{"compound": "paulmooreite (Pb₂As₂O₅)", "method": "r2SCAN meta-GGA", "electronic permittivity by r2SCAN": 4.53}
{"compound": "Sc31WAg32", "space_group": "Im-3m", "method": "r2SCAN meta-GGA", "bulk modulus [GPa]": 89}
{"compound": "tetragonal Ce₃O₂Se₃", "space_group": "I4/mmm", "method": "r2SCAN meta-GGA", "remark": "the magnetic order is undecided", "magnetic moment [μB per atom]": 0.25}
{"compound": "beta-YAl3", "space_group": "R-3m", "method": "r2SCAN meta-GGA", "formation energy [eV per atom]": -0.46, "lab value": "YAl3 (P63/mmc): formation enthalpy = -185.6 kJ/mol (Calvet calorimetry)"}
{"compound": "tetragonal CdZnSi₂P₄", "space_group": "I4̄", "system": "Cr substituting for Si", "method": "r²SCAN, against HSE06's band edges", "defect's donor level, below the conduction-band bottom [eV]": 1.90, "defect's acceptor level, above the valence-band top [eV]": 1.28, "defect's deepest level, from the nearer band edge [eV]": 0.85, "peak of the defect's emission [eV]": 1.05, "defect's classical barrier to capture [eV]": 1.22}
{"compound": "rhombohedral yttrium chloride (YCl)", "space_group": "R3̄m", "method": "r²SCAN+D4", "calculated band gap [eV]": 0.00}
{"compound": "KNaGeO3", "space_group": "Pna21", "method": "r2SCAN meta-GGA", "depth of the self-trapped hole's level [eV]": 2.20, "hole self-trapping energy [eV]": 0.94}
{"compound": "TbCuAsO", "space_group": "P4/nmm", "method": "HSE06 hybrid DFT", "density [g/cm³]": 7.88, "energy above competing phases [meV/atom]": 59}
{"compound": "tetragonal actinium tin telluride (Ac₂SnTe)", "space_group": "I4₁/amd", "method": "r2SCAN meta-GGA", "volume [Å³ per atom]": 39.5}
{"compound": "rhombohedral magnesium hafnium oxide (MgHfO₃)", "space_group": "R3c", "method": "DD-RSH-CAM", "calculated band gap by DD-RSH-CAM [eV]": 8.38}
{"compound": "trigonal InAsSe", "space_group": "P3m1", "method": "r2SCAN meta-GGA", "shear modulus [GPa]": 13, "Young's modulus [GPa]": 32}
{"compound": "monoclinic lithium zinc tin oxide (Li₂ZnSnO₄)", "space_group": "P2/m", "method": "HSE06 hybrid DFT", "calculated least direct gap [eV]": 3.96, "density [g/cm³]": 5.48, "energy above competing phases [meV/atom]": 55}
{"compound": "hexagonal cesium tantalum sulfide (CsTaS₃)", "space_group": "P6₃mc", "method": "r2SCAN meta-GGA", "formation energy [eV per atom]": -1.35}
{"compound": "triclinic lithium titanium vanadium oxide (Li₃Ti₂V₃O₁₀)", "space_group": "P1̄", "method": "r²SCAN+U", "shear modulus [GPa]": 67, "Young's modulus [GPa]": 163}
{"compound": "trigonal strontium zinc arsenide (SrZn₂As₂)", "space_group": "P3̄m1", "method": "r2SCAN meta-GGA", "shear modulus [GPa]": 38, "Young's modulus [GPa]": 95}
{"compound": "tetragonal Mg₄TeSe₂S", "space_group": "P4̄m2", "method": "HSE06 hybrid DFT", "formation energy [eV per atom]": -1.34}